Computed values

When a neutral O vacancy in Ti(CO3)2 in P21/c is calculated with r2SCAN meta-GGA, the change of the net moment by a vacancy is 0.00 μB.

We ran r2SCAN meta-GGA on CuHg$_2$InS$_4$ in I$\bar{4}$2m and found that its bulk modulus is 65 GPa.

When a (10$\bar{1}$0) slab of tripotassium phosphide in P6$_3$/mmc is calculated with band alignment (HSE06, as a correction to r2SCAN+rVV10), the margin for making hydrogen at pH 7 by HSE06 is 2.88 eV, the margin for making oxygen at pH 7 by HSE06 is -3.11 eV and the limiting margin for splitting neutral water by HSE06 at the most stable face is -3.11 eV.

When CABB double perovskite is calculated with HSE06 hybrid DFT, the computed band gap is 2.1 eV. Experiment gives it a band gap of 1.95 eV (double perovskite, diffuse reflectance).